KOH (P21/c): theory against experiment

### Volume
| source | value | notes |
|---|---|---|
| lab | 14.04 Å³/atom | diffraction |
| optB86b-vdW | 13.49 Å³/atom | calculated |
| AM05 | 13.72 Å³/atom | calculated |
| vdW-DF-cx | 13.52 Å³/atom | calculated |
| GGA-PBEsol | 13.18 Å³/atom | calculated |
| PBE0 | 14.11 Å³/atom | calculated |
| HSEsol | 13.13 Å³/atom | calculated |
| GGA-PBE | 14.41 Å³/atom | calculated |
| PBE+D3 | 13.56 Å³/atom | calculated |
| LDA | 12.16 Å³/atom | calculated |
| r2SCAN+D4 | 13.43 Å³/atom | calculated |
| r2SCANh | 13.52 Å³/atom | calculated |
| HSE | 14.06 Å³/atom | calculated |
| r2SCAN+D3 | 13.23 Å³/atom | calculated |
| r²SCAN | 13.59 Å³/atom | calculated |